Crystal  Symmetry  Method  Remark  Formation energy [eV/atom]  experimental value
HfCo6Ge6  P6/mmm  r²SCAN  doubtful: it includes the strain energy of another functional's geometry  -0.20  -
Cs2BaHfS4  P-3m1  PET-OMat-S (machine-learned potential)  -  -1.29  -
Ba2LaTaO6  C2/m  GGA-PBE  doubtful: it includes the strain energy of another functional's geometry  -3.20  -
Hg2Be3S4Se  R3m  WC  doubtful: it includes the strain energy of another functional's geometry  -0.56  -
Ir2N  Fm-3m  MACE-MPA-0 (machine-learned potential)  -  1.34  -
PbSrSn2O6  I-42m  revPBE  doubtful: it includes the strain energy of another functional's geometry  -1.61  -
cubic Laves phase MgCu2  -  GGA-PBEsol  -  -0.14  formation enthalpy = -33.55 kJ/mol (calorimetry)
WMoS2Te2  P3m1  rVV10  -  -0.44  -
Sc2TaNbO8  I-4  vdW-DF2  doubtful: it includes the strain energy of another functional's geometry  -3.43  -
HfMoPt8  P-1  r²SCAN  doubtful: it includes the strain energy of another functional's geometry  -0.53  -
LaMnCrGe2  I-4m2  GGA-PBE  not the ground state  -0.38  -
Fe3CoNi3  Cm  PET-OMat-S (machine-learned potential)  -  -0.01  -